ZrTiNi2Ge4 [P4mm] | MACE-MPA-0 (machine-learned potential) | volume: 15.6 Å³ per atom
rock salt ZnO [Fm-3m], uniaxial [111] strain of -1% | PET-OMat-S (machine-learned potential) | volume: 10.2 Å³ per atom [experiment: unstrained ZnO (P63mc): volume 11.90 Å³/atom (293 K, diffraction)]